Calculations on triclinic Y<sub>2</sub>MoO<sub>3</sub>(SeO<sub>3</sub>)<sub>3</sub> [P-1] with r2SCAN+rVV10 yield an average volume per atom of 12.9 Å³/atom. Experimentally, it has a volume of 13.04 Å³/atom (298 K, diffraction).
With DFT-HSE06, we obtain for Tm2AlS [Cmcm] an average volume per atom of 21.8 Å³/atom.